HfW2O8 (hafnium tungstate) (P-3m1, no. 164), start: r²SCAN, carriers: holes by G0W0@r2SCAN, with spin-orbit coupling where it matters, at 300 K -> G0W0 hole density-of-states effective mass 13.65 m_e
Ta3C2 (R-3m) by r2SCAN+rVV10 -> shear modulus 181 GPa, Young's modulus (Y) 451 GPa
Cs2NaInSb2 (Ibam, no. 72), temperature: 300 by r2SCAN+rVV10 -> κL along the highest-κ direction at room temperature (r2SCAN, BTE) 1.71 W m-1 K-1, lattice contribution to the thermal conductivity at room temperature (directional average, single isotope per element, r2SCAN + BTE) 1.20 W m-1 K-1, four-phonon scattering fraction for heat-carrying modes at room temperature from the Boltzmann transport equation with r2SCAN 11.0 %, phonon MFP at 50% of cumulative κL at room temperature from the Boltzmann transport equation with r2SCAN 25.1 nm, lattice thermal conductivity along the a axis at room temperature from the Boltzmann transport equation with r2SCAN 1.26 W m-1 K-1, lattice thermal cond. κ_latt ∥ b (T = 300 K, r2SCAN, Boltzmann eq.) 0.61 W m-1 K-1
CaHf3C2N2 (P6_3/mmc, no. 194) by r2SCAN -> ρ_calc 10.21 g/cc, E_hull (compound itself excluded from the hull) 36 meV per atom, atomisation energy per atom 7.16 eV atom⁻¹, D(EF) 0.10 per eV per atom
Rh3IrS6 (P-1, no. 2) by r2SCAN+rVV10 -> bulk elastic modulus 174 GPa
Ba3Al2Sb4 (Pnnm, no. 58) by r2SCAN -> shear modulus 18 GPa, Young's modulus (Y) 45 GPa
Ra4Ba2Hf5TiO18 (Amm2, no. 38) by r2SCAN, of the electrons alone, at long wavelengths -> optical birefringence 0.026, optical refractive index 2.113
Sc3Ga2Al6Ge (C2/m) by r2SCAN -> bulk elastic modulus 87 GPa
CoRhGa6 (Cmmm, no. 65) by r2SCAN -> ΔHf -0.31 eV atom⁻¹
lambda-tantalum pentoxide by r2SCANh -> theoretical Eg (direct) 3.55 eV, theoretical band gap including spin-orbit coupling 3.52 eV, ρ_calc 8.57 g/cc, E_hull (compound itself excluded from the hull) 20 meV per atom [observed: Ta2O5 (Amm2): band gap = 4.0 eV (powder, diffuse reflectance); Ta2O5 (orthorhombic): density = 8.02 g/cm³ (theoretical density); Ta2O5 (phase not stated): band gap = 4.2 eV (300 K)]
Co2Fe4TeSe5 (Pmm2), (001) surface by r2SCAN -> γ_surf 0.05 J/m^2
Cu3InTe2I2 (P-4m2, no. 115) by r2SCAN -> bulk elastic modulus 45 GPa
Cu3Al (Pmmn), start: r²SCAN by G0W0@r2SCAN -> hot-electron lifetime at 2 eV (G0W0) 12.4 fs, G0W0 electron inelastic mean free path at 2 eV 14.0 nm, G0W0 hole lifetime at 2 eV 18.2 fs, G0W0 hole inelastic mean free path at 2 eV 5.6 nm, G0W0 electron inelastic mean free path at 5 eV 3.9 nm
ScZrN2 (P4/mmm) by r2SCAN -> cell volume per atom 11.7 Å^3/atom
Tl2GaGe2Si2BO12 (I4_1, no. 80) by r2SCAN -> bulk elastic modulus 57 GPa
Sr2Ge (Fm-3m), temperature: 600 by Boltzmann equation in r2SCAN -> isotropic average of the lattice thermal conductivity tensor at 600 K (Boltzmann transport, r2SCAN meta-GGA) 1.77 W m-1 K-1, smallest principal value of the lattice thermal conductivity tensor at 600 K from the Boltzmann transport equation with r²SCAN 1.77 W m-1 K-1, ratio of κL in the most conductive direction to that in the least conductive at 600 K (Boltzmann transport, r²SCAN) 1.00, average phonon linewidth-to-frequency ratio at 600 K from the Boltzmann transport equation with r2SCAN 6.40 %, Wigner coherence term as a fraction of the total lattice thermal conductivity at 600 K (r2SCAN, Boltzmann transport) 8.00 %
GePS (Pnma, no. 62) by r2SCAN -> shear modulus 23 GPa, Young's modulus (Y) 56 GPa
MgSnO2F2 (Pca21) by r2SCAN -> total magnetic moment per atom 0.00 Bohr magnetons per atom
chalcopyrite CdGeAs2 (I-42d), (101) surface by r2SCAN+rVV10 -> γ_surf 0.81 J/m^2
PbGeTeSe (R3m, no. 160) by HSE06 with spin-orbit coupling -> linear spin-splitting coefficient at the conduction band minimum (HSE06) 2.16 eV Å, overall single-axis fraction of the CBM spin texture (HSE06) 57 %, direct–fundamental bandgap difference ΔEg in HSE06 with SOC 0.08 eV, overall uniaxial spin fraction at the valence band maximum in HSE06 50 %, HSE06 VBM valley splitting 0.000 meV, Rashba character of the spin texture around the conduction band minimum in HSE06 94 %
LaGaGeO5 (C2/c, no. 15), (100)-oriented surface by r2SCAN -> γ_surf 0.42 J/m^2
CaSn4Se5 (I4/m, no. 87) by r2SCAN+rVV10 -> ρ_calc 5.63 g/cc, E_hull (compound itself excluded from the hull) 49 meV per atom, atomisation energy per atom 3.76 eV atom⁻¹
Tl2PbBiIn3S8 (C2/m, no. 12), (10-1)-oriented surface by r2SCAN -> γ_surf 0.18 J/m^2
calcite-type InBO3 (R-3c) by HSE06 -> theoretical Eg (direct) 5.19 eV, theoretical band gap including spin-orbit coupling 4.70 eV [observed: band gap = 5.3 eV (calcite type, powder)]
Ba3AlO4F (Pnma, no. 62), temperature: 300 by Boltzmann equation in PET-MAD, on a structure that the potential relaxed and DFT didn't -> mean lattice thermal conductivity κL at room temperature (BTE, machine learning potential) 1.32 W m-1 K-1, BTE-calculated κ_latt in the direction of easiest heat flow at room temperature (ML interatomic potential) 1.36 W m-1 K-1, lowest principal lattice thermal conductivity (LTC) at room temperature from a phonon BTE calculation with a machine learning potential (MLP) 1.26 W m-1 K-1, max/min LTC anisotropy at room temperature (MLIP-BTE) 1.08, directionally averaged lattice thermal conductivity κL of the isotopically pure crystal at room temperature from the phonon BTE with an ML potential 1.33 W m-1 K-1, mean relative phonon linewidth at room temperature (BTE, machine-learning potential) 5.21 %
Nb3S4 (P6_3/m, no. 176), spin-orbit: if heavy by anisotropic Eliashberg theory in r2SCAN -> Tc (anisotropic Eliashberg, r2SCAN, any SOC correction included) 8.8 K
Li2Cd3SiTe6 (P1) by r2SCAN -> cell volume per atom 30.8 Å^3/atom
NaSr3Si4 (Pmm2, no. 25) by r2SCAN -> ρ_calc 3.07 g/cc, E_hull (compound itself excluded from the hull) 18 meV per atom, atomisation energy per atom 3.57 eV atom⁻¹, D(EF) 0.24 per eV per atom
CdInPS (R3m, no. 160) by r2SCAN+rVV10 -> cell volume per atom 25.3 Å^3/atom
Mn5Fe3Si16 (P4/mmm) by r2SCAN -> cell volume per atom 12.6 Å^3/atom
HgBe5I12 (C2, no. 5), temperature: 300 by Boltzmann equation in the hybrid HSE06 -> orientation-averaged phonon thermal conductivity at room temperature calculated with the HSE06 hybrid functional 0.27 W m-1 K-1, phonon thermal conductivity κph in the direction where it is lowest, from the Boltzmann equation with HSE06 at room temperature 0.21 W m-1 K-1, ratio of largest to smallest principal lattice thermal conductivity at room temperature from the phonon Boltzmann equation at the HSE06 level 1.81, average phonon linewidth as a percentage of frequency at room temperature from a BTE calculation at the HSE06 level 4.70 %, ratio of coherences' conductivity κC to total lattice thermal conductivity at room temperature (Boltzmann equation, HSE06) 34.00 %
PtSnSe (Pca2_1, no. 29), gap: HSE06, wavelength: 589, thickness: 500 by an independent-particle absorption spectrum (r2SCAN+rVV10, shifted to HSE06's gap) -> theoretical absorption onset relative to the band gap 0.57 eV, n at 589 nm 4.90, birefringence at 589 nm 0.210